Calculated properties

PET-OMAD-S+D3(BJ) (machine-learned potential) run on InCuCl4 (P2/m) finished: atomic volume = 21 Å3/atom
DFT-PBE run on KNaSi7 (P3m1) finished: atomic volume = 20 Å3/atom
DFT-PBE run on Y2PN (P4/mmm) finished: atomic volume = 19 Å3/atom
SevenNet-l3i5 (machine-learned potential) run on Ru3TiO8 (P2/m), (001) plane strained biaxially by -3% finished: atomic volume = 11 Å3/atom
MACE-MPA-0 (machine-learned potential) run on Bi2Cs3 (C2/c), uniaxial [100] strain of +0.5% finished: atomic volume = 54 Å3/atom [experiment: unstrained Bi2Cs3 (C2/c): volume 50.91 Å³/atom (293 K, diffraction)]
DFT-PBEsol run on ZrSiGe2 (P3m1) finished: atomic volume = 20 Å3/atom
PET-OMat-S (machine-learned potential) run on AlNiCoTa (P4mm) finished: atomic volume = 13 Å3/atom
DFT-PBE run on Ga2Tl2SeTe3 (Cmmm) finished: atomic volume = 31 Å3/atom